DFT results

## trigonal Zn2EuP2 [P-3m1, #164]
optB88-vdW results
longitudinal sound speed: 4.62 km/s
transverse sound velocity: 2.66 km/s
Debye temperature (Θ_D): 323 K

## rhombohedral AlH3 [R-3c, #167]
DFT-PBE results
volume: 8.6 Å3/atom
observed: AlH3 (Pnnm): volume 9.52 Å³/atom (293 K, diffraction)

## orthorhombic Bi3CsSe5 [Pnma, #62]
HSEsol results
lattice parameter a: 22.648 angstrom
b-axis length: 4.124 angstrom
c: 12.324 angstrom
observed: a = 22.74, b = 4.171, c = 12.472 Å (293 K, diffraction, on the paper's own axes)

## rhombohedral Sb [R-3m]
r2SCAN0, Reuss's bound, as under hydrostatic pressure results
K_0: 26 GPa
observed: bulk modulus 42 GPa (298 K)

## calcite CaCO3 [R-3c, #167]
r2SCAN0 results
theoretical E_g (direct): 8.66 eV

## Magnéli phase W18O49
DFT-PBE results
volume: 13.5 Å3/atom
observed: volume 13.16 Å³/atom (diffraction)

## X2-Y2SiO5, structure from r2SCAN relaxation
r2SCAN with independent particles and HSE06's gap, at long wavelengths results
index of refraction: 1.78
birefringence magnitude: 0.0232
observed: refractive index 1.785 (single crystal, at 633 nm, printed as n_xy)

## tetragonal Fe2As [P4/nmm, #129]
DFT (r2SCAN) results
single-crystal elastic constant C33: 203 GPa
single-crystal elastic constant C44: 33.2 GPa
single-crystal elastic constant C66: 43.3 GPa

## orthorhombic VMg2BiO6 [Pnma, #62]
BLYP results
electronic part of the relative permittivity (ε_el): 3.86

## LBO (LiB3O5) [Pna21]
DFT-PBE results
ΔH_f: -2.41 eV/atom
observed: formation enthalpy -1113.7 kcal/mol for Li2B6O10 (polycrystal, 298 K, solution calorimetry)

## half-Heusler PtYSb
hybrid DFT (HSE06) results
theoretical bandgap energy: 0.86 eV
observed: band gap 0.16 eV (high-temperature resistivity)

## Nb2CAs MAX phase
RPBE results
longitudinal sound speed: 6.75 km/s
transverse sound velocity: 3.89 km/s
Debye temperature (Θ_D): 522 K
observed: Debye temperature 520 K (211 MAX phase, calorimetric)